Within r²SCAN+D3(BJ), Cs2AgInCl6 double perovskite is found to have a cell volume per atom of 29 Å3/atom. Experimentally, it has a volume of 28.68 Å³/atom (213 K, diffraction).

monoclinic CsSbO2 (C2/c) was studied in AM05, where its cell volume per atom equals 24 Å3/atom.

Pd5PtGe3 (Amm2) was studied in AM05 (remark: doubtful: it includes the strain energy of another functional's geometry), where its enthalpy of formation equals -0.5 eV atom⁻¹.

Within HSE06, orthorhombic ordered Hg0.5Mg0.5Se (Pmc2_1) is found to have a lattice parameter along the a axis of 4.308 Å, a unit cell dimension b of 7.390 Å, a c of 7.005 Å, a ρ of 5.701 g/cm³, an average nearest-neighbor distance of 2.603 Å and a minimum first-shell coordination distance d_min of Hg of 2.671 Å.

Within r²SCAN, rhombohedral YGaF6 (R-3) (on the lattice of InGaF6) is found to have an average nearest-neighbor distance of 1.915 Å and a mean distance between the yttrium site and the 6 closest atoms of 2.171 Å.

monoclinic NaSbSe3 (C2/m) (on the lattice of NaPSe3) was studied in HSE06, where its computed Eg^dir equals 1.443 eV.

Within SevenNet-0 (machine-learned potential), monoclinic SrTiNb2O8 (C2/m) is found to have a B0 of 51 GPa.

Within PET-MAD-S 1.6+D3(BJ) (machine-learned potential), orthorhombic ordered K0.75Rb0.25I (Cmmm) is found to have a frequency of the lowest Γ-point optical mode (negative values denote imaginary frequencies) of 27.81 cm-1.

Within r²SCAN, rhombohedral HfNbC2 (R3m) (on the lattice of TiNbC2) is found to have a frequency of the lowest Γ-point optical mode (negative values denote imaginary frequencies) of 163.8 cm-1.

Within r²SCAN, SrZn2GaSn (Imm2) is found to have a B0 of 55 GPa.

Within r²SCAN, PbGe2 (P-3m1) is found to have an enthalpy of formation of 0.2 eV atom⁻¹.

Within r²SCAN+SOC, orthorhombic Ta5W (Cmmm) is found to have a N(E) within ~0.4 eV of EF of 1.089 states/eV per atom.

Mg4Se3Te (Cm) was studied in PET-MAD-S 1.6 (machine-learned potential) (remark: without LO-TO splitting), where its highest optical phonon frequency at Γ equals 309 cm-1.

Within r²SCAN, orthorhombic ordered Ba0.5Ca0.5Pd2Zn2 (Cmmm) is found to have a polycrystalline longitudinal sound velocity of 3.784 km/s, a polycrystalline transverse sound velocity of 1.648 km/s and a θD from elastic constants of 204.3 K.

Within PBEsol, monoclinic Ca2Os2Si2C (C2/m) is found to have a polycrystalline transverse sound velocity of 2.968 km/s and a θD from elastic constants of 381.4 K.

Ni7Ge (Fm-3m) was studied in MACE-MPA-0 (machine-learned potential), where its enthalpy of formation equals -0.1 eV atom⁻¹.

RbInO2 (R-3m) (+3% uniaxial strain along [0001], other dimensions held) was studied in HSE06, where its computed Eg^dir equals 3.572 eV.

monoclinic Au2SbSe (Cm) was studied in r²SCAN, where its N(E) within ~0.4 eV of EF equals 0.368 states/eV per atom and its highest Gamma-point phonon wavenumber of the calculated cell equals 148.3 cm-1.

VW (Fd-3m) (-0.75% biaxial strain in the (111) plane) was studied in r²SCAN (remark: without LO-TO splitting), where its highest optical phonon frequency at Γ equals 300 cm-1.

orthorhombic TiIr (Cmmm) was studied in r²SCAN, where its cell volume per atom equals 15 Å3/atom. As measured, TiIr (P4/mmm) has a volume of 15.21 Å³/atom (diffraction).

Within rVV10, VClBr3 (Pmn21) (at 2 GPa) is found to have a N(E) within ~0.2 eV of EF of 0.869 states/eV per atom, an electron spin polarization in an energy window around EF of 100 % and a maximum local spin moment of 0.933 Bohr magnetons.

tetragonal Li3Ag3In2Al4Se12 (I-4) was studied in MACE-MPA-0 (machine-learned potential), where its cell volume per atom equals 26 Å3/atom.

Zr4Ta4Se3S (I4mm) was studied in rev-vdW-DF2, where its N(E) within ~0.4 eV of EF equals 0.541 states/eV per atom.

tetragonal Sr2GaSbO6 (I4/m) was studied in LDA (remark: doubtful: it includes the strain energy of another functional's geometry), where its enthalpy of formation equals -2.6 eV atom⁻¹.